Calculated properties

As measured, unstrained SiO2 (P42/mnm) has an optical gap of 8.75 eV (single crystal, 290 K, optical absorption threshold). alpha-cristobalite SiO2 (-0.5% biaxial strain in the (001) plane) was studied in DD-RSH-CAM, where its computed minimum direct energy gap equals 10.84 eV.